With r2SCAN, we obtain for lithium aluminate [P-4m2] an electronic permittivity by r2SCAN of 2.71.
Calculations on Al5Fe10Ta4Tb [I4/mmm] (double counting: fixed, bands: r2scan, kelvin: 600) with r²SCAN+DMFT at 600 K with a fixed double counting (remark: with mostly assumed scattering) yield a paramagnet's electronic thermal conductivity at 600 K by DMFT of 6.1 W/(m K).
With r²SCAN+U, we obtain for Cu2MgNb2O8 [C2/m] a theoretical band gap of 2.05 eV.
With r2SCAN, we obtain for the (0001) surface of AlSi2C2N [R3m] (remark: may be polar) a surface energy of 3.78 J/m².
Calculations on AgLaMn2O9Sr3 [P321] with r2SCAN yield a volume of 13.2 Å³ per atom.
With r2SCAN, we obtain for K2O2Y [P-3m1] a bulk modulus of 42 GPa.
With Eliashberg theory (on r²SCAN's linear response, with PBEsol's spin-orbit correction), we obtain for AlCa3GeTe2 [R3m] (spin-orbit: if heavy) a coherence length without defects in r2SCAN, with any correction for spin-orbit coupling of 2548 nm and a product of λ and the phonons' mean square energy in r2SCAN, with any correction for spin-orbit coupling of 110 meV².
Calculations on CoSbSc [F-43m] with r2SCAN yield a spin polarisation of the current, negative for the minority spin of 0.00 %, a lowest plasma frequency of any direction of 3.05 eV, a highest plasma frequency of any direction of 3.05 eV, a resistivity times mean free path of 14.9 10⁻¹⁶ Ω m², a resistivity times mean free path, along the best axis of 14.9 10⁻¹⁶ Ω m² and a resistivity times mean free path, along the worst axis of 14.9 10⁻¹⁶ Ω m².
Calculations on Cl2O5Sb4 [P21/c] with r²SCAN+rVV10 yield a density of 4.98 g/cm³, an energy above competing phases of -5 meV/atom and a cohesive energy of 3.95 eV/atom. Measurements on it find a density of 5.01 g/cm³.
Calculations on H4MnTi [P4/mmm] with r2SCAN yield a shear modulus of 56 GPa and a Young's modulus of 140 GPa.
Calculations on cubic nickel oxide with r²SCAN+U yield a shear modulus of 108 GPa and a Young's modulus of 277 GPa. Experimentally, NiO (Fm-3m) has a shear modulus of 90.8 GPa (at 298 K, from the elastic constants) and a Young's modulus of 220 GPa (298 K, fully dense).
With r2SCAN, we obtain for AlCsF6Mg [Imma] an electronic permittivity by r2SCAN of 2.06.
With r²SCAN with the coupling to phonons, we obtain for Li2NiSi [F-43m] a Sommerfeld coefficient γ in r2SCAN of 5.05 mJ/(mol K²).
With r2SCAN, we obtain for the (11-24) surface of Re2GeSi [P-6m2] a surface energy of 2.18 J/m².
With PBEsol, we obtain for As3BNb4 [P63/mmc] a bulk modulus of 188 GPa.
Calculations on MnTiO3 [R3c] with r²SCAN+U, an upper bound yield a depth of the polar well of 40.3 meV per atom and a barrier to reversing the polarisation of 40.3 meV per atom.
Calculations on CaHfO8V2 [I-4] with r2SCAN yield a formation energy of -3.05 eV per atom.
Calculations on hafnium silicon telluride [I4/mmm] with r²SCAN+D4 yield a density of 8.10 g/cm³, an energy above competing phases of 70 meV/atom and a states at Fermi level of 0.11 per eV per atom. As measured, HfSiTe (P4/nmm) has a density of 8.47 g/cm³ (calculated from lattice parameters).
With r2SCAN, we obtain for Al4Ga4OsRu3 [P4mm] a bulk modulus of 188 GPa.
Calculations on AuBaPSr [F-43m] with HSE06 yield a theoretical least direct gap of 1.33 eV.
With r2SCAN, we obtain for Si3Te2O12 [R-3] a volume of 13.2 Å³ per atom.
Calculations on MoNbO4 [I41md] with r²SCANh yield a theoretical least direct gap of 1.28 eV, a theoretical band gap with spin-orbit coupling of 1.15 eV, a density of 5.94 g/cm³ and an energy above competing phases of 20 meV/atom.
Calculations on Bi2InLa [P21/m] with r2SCAN yield a bulk modulus of 50 GPa.
With r2SCAN, we obtain for Ag2CdS4Si [I-42m] a density-of-states mass of the electrons of 0.22 mₑ, a density-of-states mass of the holes of 3.00 mₑ, an electrons' least distance to the next band, among the states near their edge of 1.63 eV, an electron mass in the lightest direction of 0.21 mₑ, an electron mass in the heaviest direction of 0.27 mₑ and a distance from the electrons' edge to the other spin's of 0.00 eV.
Calculations on Ta5Fe6GeSb4 [R3m] with r2SCAN yield a formation energy of -0.12 eV per atom.
Calculations on the (11-20) facet of Bi3InPb3Te8 [R-3m] with r²SCAN+rVV10 yield a surface energy of 0.32 J/m².
With strained cells' stresses (r²SCAN+rVV10), we obtain for Cs2PdI2Cl4 [I4/mmm] a longitudinal modulus, as AMSET was given it of 34 GPa.
Calculations on Cs5AgSi3Te9 [P213] with r²SCAN+rVV10 yield a magnetic moment of 0.00 μB per atom.
Calculations on O6TiV2Zr [R3] with r²SCAN+U yield a density of 5.00 g/cm³ and an energy above competing phases of 37 meV/atom.
Calculations on Ba13O12 [Immm] with optB86b-vdW yield a magnetic moment of 0.00 μB per atom.
Calculations on Cs6ZnTl6Ge6 [Pa-3] with r2SCAN yield a volume of 43.0 Å³ per atom.
With r2SCAN, we obtain for the (10-1) facet of Al3Te5 [P21/c] a surface energy of 0.30 J/m².